Calculations on Ca5B3O9F in Cm (at 8 GPa) with PBEsol yield a V/N of 11.6 Å³ per atom. Experiment gives Ca5B3O9F (Cm) at ambient pressure a volume of 12.59 Å³/atom (diffraction).
Calculations on monoclinic LaSc$_{2}$In$_{2}$N$_{5}$ in C2/m with PET-OMAD-S (machine-learned potential) yield an E$_{f}$ of -0.94 eV/atom.
With PBEsol, we obtain for tetragonal CaMn$_{2}$Bi$_{2}$ in I4/mmm (at 0.5 GPa) a minimum optical phonon frequency ω$_{min}$ at the Γ point (imaginary modes negative) of 39.91 cm-1.
Calculations on hexagonal Ti$_{4}$AlO$_{2}$S in P-6m2 with LDA yield an E$_{f}$ of -1.93 eV/atom.
Calculations on monoclinic KCdClBr$_{2}$ in P2$_{1}$/m with r²SCAN+D3(BJ)-ATM yield a calculated lowest direct band-gap energy E$_{dir}$ of 3.746 eV.
With HSE12, we obtain for hexagonal LiBeAs in P6$_{3}$mc a calculated lowest direct band-gap energy E$_{dir}$ of 2.717 eV.
Calculations on orthorhombic Rh$_{2}$CuIn$_{3}$ in Cmmm with r2SCAN yield a density of states within about 0.2 eV of the Fermi energy of 0.418 states/eV per atom.
With PBEsol, we obtain for cubic MgRh$_{2}$In in Fm-3m a V/N of 15.4 Å³ per atom.
Calculations on tetragonal MoZn$_{2}$Ga in P4/mmm with r2SCAN yield an E$_{f}$ of -0.04 eV/atom.
Calculations on orthorhombic MgCr$_{2}$O$_{5}$ in Cmcm with PBEsol yield an E$_{f}$ of -2.04 eV/atom.
Calculations on Sc2AlGaN4 in C2/m (+1.2% biaxial strain in the (001) plane) with HSE06 yield a calculated E$_{gap}$ of 2.30 eV.
With SCAN+rVV10, we obtain for orthorhombic Ca$_{2}$Al$_{2}$O$_{5}$ in Fmmm a V/N of 11.3 Å³ per atom.
Calculations on CaLaPt2Zn2 in P-3m1 (on the lattice of SrLaPt2Zn2) with HSE06 (remark: doubtful) yield a density of states within about 0.2 eV of the Fermi energy of 0.593 states/eV per atom.
With r2SCAN, we obtain for tetragonal CaGa$_{3}$Al$_{4}$ in P4/mmm (constrained to the SrGa$_{3}$Al$_{4}$ lattice) a mean NN distance of 2.692 Å and a mean distance between the calcium site and the 16 closest atoms of 3.424 Å.
With HSE06, we obtain for Hg2MnZnS2Se2 in P1 (-1.5% biaxial strain in the (001) plane) a net magnetic moment μ of 0.00 Bohr magnetons per atom.
Calculations on monoclinic ZrTi$_{3}$Au$_{4}$Al$_{4}$ in C2/m with r2SCAN yield a V/N of 16.8 Å³ per atom.
Calculations on orthorhombic TiRh$_{5}$ in Cmmm (uniaxial strain ε = +2% along [001]) with r²SCAN+SOC yield a density of states within about 0.2 eV of the Fermi energy of 1.030 states/eV per atom, an E$_{strain}$ of 4.338 meV atom⁻¹ and a uniaxial stress (+ tensile, − compressive) of 4.992 GPa.
With LDA, we obtain for tetragonal NaLiIn$_{2}$Se$_{4}$ in I-4 (constrained to the NaLiGa$_{2}$Se$_{4}$ lattice) a calculated E$_{gap}$ of 1.66 eV.
Calculations on tetragonal Pt$_{2}$CuAl in P4/mmm with optPBE-vdW yield an E$_{f}$ of -0.69 eV/atom.
Calculations on tetragonal Zr$_{2}$ReRh in P4/mmm (constrained to the Zr$_{2}$FeRh lattice) with AM05 yield a density of states within about 0.2 eV of the Fermi energy of 0.274 states/eV per atom.
Calculations on tetragonal HfZr$_{2}$VN$_{4}$ in I4/mmm (constrained to the HfZr$_{2}$NbN$_{4}$ lattice) with r2SCAN yield a density of states within about 0.2 eV of the Fermi energy of 0.279 states/eV per atom, a spin polarization around the Fermi energy of 4.54 % and a maximum local spin moment of 1.977 μ_B.
With HSE06, we obtain for CsK2TlCl4 in P2/m a polycrystalline transverse sound velocity of 1.559 km s⁻¹ and a θ$_{D}$ from the mean sound velocity of 157.7 K.
Calculations on tetragonal Sc$_{2}$RuNi in P4/mmm (at 10 GPa) with r2SCAN (remark: doubtful) yield a ⟨v$_{F}$⟩ of 4.247 10⁵ m/s.
Calculations on cotunnite HfO$_{2}$ with TASK yield a calculated E$_{gap}$ of 4.67 eV. As measured, HfO2 (amorphous) has a band gap of 5.7 eV (electron energy loss spectroscopy).